compound  symmetry  system  functional  remark  result  experiment
In4Sb3P  P-43m  -  PET-OMAD-S (machine-learned potential)  -  lowest optical-branch frequency at the BZ center (negative for an imaginary mode) 41.53 cm⁻¹  -
Fe9CoPd2  P4/mmm  +1.5% biaxial strain in the (001) plane  r2SCAN  -  net magnetic moment μ 2.3 Bohr magnetons per atom  -
In3AlP4  Amm2  -2% uniaxial strain along [010]  PBE  -  m_e* 0.09 mₑ  -
ordered AlSe₀.₅S₀.₅  -  nanosheet  PBE0@PBE  -  calculated smallest direct gap 3.256 eV  -
Sb₃B₅N₈  P3m1  -  PBE+D3(BJ)  -  formation enthalpy 0.2 eV per atom  -
Pb₂TiO₆  C222  -  PBEsol  -  density ρ 4.349 g/cm^3; average nearest-neighbor distance 1.911 angstrom; lattice parameter a 6.193 angstrom; lattice parameter b 10.42 angstrom; cell length c 6.608 angstrom; average distance from the Pb site to its 4 nearest neighbors 2.050 angstrom  -
HfSnO₂S  P4/mmm  at a pressure of 2 GPa  PBEsol  -  m_e* 0.11 mₑ  -
zinc-blende cadmium telluride  -  uniaxially strained by -0.5% along [111]  B3LYP  -  calculated smallest direct gap 1.887 eV  unstrained CdTe (F-43m): band gap 1.44 eV (298 K)
SnGe3Se4  Pm  -  GLLB-SC  -  directionally averaged hole effective mass (harmonic mean) 0.401 mₑ  -
TiPS₃  R-3  +1% (0001) biaxial strain  PBE+D3(BJ)  -  average volume per atom 18 Å³ per atom  -
Nb₂LiNaO₆  R3  +1.6% (11-20) biaxial strain, out-of-plane dimension fixed  revPBE  doubtful  directionally averaged hole effective mass (harmonic mean) 2.946 mₑ  -
SnZrBa₂O₆  P4/mmm  -  SevenNet-l3i5 (machine-learned potential)  -  average volume per atom 15 Å³ per atom  -
NbSiC₂  P3m1  uniaxially strained by -1% along [11-20]  PBEsol  -  average volume per atom 12 Å³ per atom  -
Ge₂Bi₂Te₅  Cm  -  PBEsol  -  average volume per atom 31 Å³ per atom  -
rock-salt titanium carbide  Fm-3m  at a pressure of 8 GPa  PBEsol  -  density of electronic states g(E) within roughly 0.2 eV on either side of the Fermi level 0.148 states/eV per atom  -
cesium-I  -  uniaxially strained by -1.6% along [001]  PET-OMAD-S (machine-learned potential)  -  average volume per atom 111 Å³ per atom  unstrained Cs (Im-3m): volume 111.66 Å³/atom (78 K, diffraction)